First-principles data

Task: estimate the HSE result for TlRb2NaF6 [R-3, rhombohedral] (-0.75% (0001) biaxial strain).
Answer: computed minimum direct band gap 5.697 eV

Task: estimate the GGA-PBEsol result for MgAgAs-type SnAuSc (under 1.5 GPa) (remark: without LO-TO splitting).
Answer: ω_max(Γ) 214 1/cm

Task: estimate the PET-OMAD-S (machine-learned potential) result for Au3AgTa4Zr4 [I4mm, tetragonal].
Answer: G_VRH 51.25 GPa, Young's modulus (Voigt–Reuss–Hill average) 137.4 GPa, highest Γ-point phonon frequency of the simulation cell 197.4 1/cm, E_mix (ref. ZrTaAg and ZrTaAu, both P4/nmm) -4.079 meV atom⁻¹, ν_VRH 0.341 and polycrystalline longitudinal sound velocity 4.000 km/s

Task: estimate the GGA-PBEsol result for ordered In0.8Al0.2P [Imm2, orthorhombic] (remark: doubtful).
Answer: static εr 13.3

Task: estimate the GGA-PBEsol result for InCuI4 [I-4, tetragonal].
Answer: V/N 37.5 Å³/atom

Q: What does r²SCAN give for AlIr7 [Fm-3m, cubic]?
A: The electron-phonon coupling constant λ is 0.422 and the electronic mean free path ℓ at room temperature is 7.767 nm.

Q: What does optPBE-vdW give for Sn4Ge2Si3C3 [Cm, monoclinic]?
A: The ΔHf is 0.64 eV per atom.

Task: estimate the LDA result for ZnAuZr [I4mm, tetragonal].
Answer: mean density of states in a window of roughly ±0.2 eV centred on EF 0.817 states/eV per atom and average vF 4.330 10⁵ m/s

Task: estimate the EAM (force field) result for PtMo2Ti3 [P4/mmm, tetragonal] (under 6 GPa).
Answer: V/N 15.9 Å³/atom

Q: What does r²SCAN give for Cs2SeF2Br3Cl [Fmm2, orthorhombic] (remark: doubtful)?
A: The hole effective mass mh* harmonically averaged over directions is 1.735 m0.

Q: What does r²SCAN give for ZnRbSbCl6 [P312, trigonal]?
A: The electron effective mass is 1.32 m0.

Task: estimate the rSCAN result for Ga4Mn [Im-3m, cubic] (under 8 GPa).
Answer: computed band gap 0.00 eV
When Ga4Mn (Im-3m) at ambient pressure is measured, the band gap is 0 eV (a metal, no gap).